With DFT (r2SCAN), we obtain for V2PbO6 (Pmma, orthorhombic) an atomic volume of 11.9 Å3/atom.
Calculations on GaAu2Mn (Fm-3m, cubic) with DFT (r2SCAN) yield an atomic volume of 16.4 Å3/atom.
Calculations on C5H3I2N (Fmm2, orthorhombic) with PBEsol+D3(BJ) yield an atomic volume of 14.6 Å3/atom. As measured, it has a volume of 16.30 Å³/atom (148 K, diffraction).
With DFT (PBEsol), we obtain for MgTlSbBr6 (P312, trigonal) (at 0.5 GPa) an atomic volume of 32.9 Å3/atom.
With HSEsol, we obtain for TiCr2RuC2 (P63/mmc) (remark: doubtful: the cells may be in different spin or electronic states, so their differences needn't come from the stated change) an atomic volume of 10.0 Å3/atom.
Calculations on ZrSnS2Se2 (P-3m1) with PET-OMat-S+D3(BJ) (machine-learned potential) yield an atomic volume of 23.7 Å3/atom.
With DFT (PBEsol), we obtain for rock-salt SnAs (Fm-3m) (remark: doubtful) an atomic volume of 23.3 Å3/atom.
Calculations on CoCd4 (Ibam, orthorhombic) with DFT (PBEsol) yield an atomic volume of 19.1 Å3/atom.